DFT results

We ran PET-OMAD-S (machine-learned potential) on TaNbC2 in P-6m2, No. 187 and found that its volume is 13 Å³ per atom.

We ran GFN1-xTB (tight binding) on B12P6As3BiSb2 in Pm, No. 6 and found that its volume is 13 Å³ per atom.

We ran r2SCAN+rVV10 on TlSe-type TlInS2 in I4/mcm and found that its volume is 25 Å³ per atom. In experiments on TlInS2 (P63/mmc), the volume is 23.63 Å³/atom (diffraction).

When InAl3AsPSb2 in Pmm2 is calculated with PET-MAD-S 1.6 (machine-learned potential), the volume is 27 Å³ per atom.